Calculated properties

Calculations on a neutral zirconium vacancy (VZr) (14-fold site) in omega-phase Zr (36-atom simulation cell, with respect to the elemental phases) with EAM (force field) yield a formation energy of 1.83 eV.
Calculations on the (11-20) surface of WC-type NbN (7.3 Å slab) with PBEsol yield a specific surface energy of 3.21 J/m^2.
With LDA, we obtain for a (001) film of VO2 (about 7 Å thick, with Nb for the outermost V) a D(E) averaged from about 0.2 eV below to about 0.2 eV above E_F of 0.498 states/eV per atom, an electron spin polarization in an energy window around E_F of 87.78 % and a largest atomic spin magnetic moment of 1.076 Bohr magnetons.
Calculations on the (110) surface of orthorhombic Zn2MgO3 (Cmc21) (9.7 Å slab) with PBE yield a calculated minimum direct band gap of 1.881 eV. Experimentally, Zn2MgO3 (alloy, P63mc) has a band gap of 3.99 eV (film, optical transmission).
Calculations on trigonal TiK2F6 (P-3m1) with PBEsol yield a cell volume per atom of 14.6 Å3/atom. When TiK2F6 (P-3m1) is measured, the volume is 14.63 Å³/atom (diffraction).
Calculations on the (100) surface of tetragonal Cu2CaSi2 (I4/mmm) (8.1 Å slab) with LDA (remark: doubtful: it includes the strain energy of another functional's geometry) yield a specific surface energy of 1.47 J/m^2.
Calculations on antimony incorporated on the germanium sublattice (SbGe) (site 2 of 4) in orthorhombic Si8CGe7 (Amm2) (with 7.14% antimony) with r2SCAN yield a lattice parameter a of 3.877 Å, a b lattice parameter of 15.27 Å, a c-axis lattice parameter of 10.77 Å, a mean distance between the dopant and its 4 nearest neighbours of 2.550 Å and a lattice volume change on a per-atom basis of 1.424 %.
With r2SCAN, we obtain for zinc incorporated on the gallium sublattice (ZnGa) (site 2 of 2) in orthorhombic Ga2InBP4 (Pmm2) (with 25% zinc) a lattice parameter a of 3.671 Å, a b lattice parameter of 3.697 Å, a c-axis lattice parameter of 11.16 Å, a mean distance between the dopant and its 4 nearest neighbours of 2.313 Å and a lattice volume change on a per-atom basis of -0.893 %.
Calculations on monoclinic ZrHfS2Se2 (C2) with PBEsol (remark: doubtful) yield a hole effective mass (harmonic mean over directions) of 1.668 m_e.
With r2SCAN, we obtain for the (11-20) surface of hexagonal Pd2ThH2 (P6/mmm) (6.9 Å slab) a specific surface energy of 1.23 J/m^2.
With PBE0@PBE, we obtain for the neutral tellurium vacancy (VTe) (next to 3 Ge and 3 Sb) in a sheet of GeSb2SeTe3 (28 atoms per supercell) (remark: doubtful) an E_vac − E_CBM of 5.03 eV.
With PBE, we obtain for BaSrPb6 (Fm-3m) a bulk modulus B_0 of 35 GPa.
Calculations on tetragonal Al3CoTi2 (P4mm) with MACE-MPA-0 (machine-learned potential) yield a lowest optical phonon frequency at Γ (imaginary shown as negative) of 124.9 cm^-1.
With WC, we obtain for the (11-20) surface of In5P2AsSb2 (R3m) (4.4 Å film) an ionisation energy of 5.07 eV.
Calculations on the (110) surface of IrCu (P4/mmm) (7.5 Å film) with PBEsol yield a D(E) averaged from about 0.2 eV below to about 0.2 eV above E_F of 1.676 states/eV per atom.
Calculations on monoclinic Al2GaInO6 (Cm) with r2SCAN yield a calculated widest band gap in the vicinity of the Fermi level of 3.115 eV and a calculated occupied-unoccupied gap of 3.115 eV.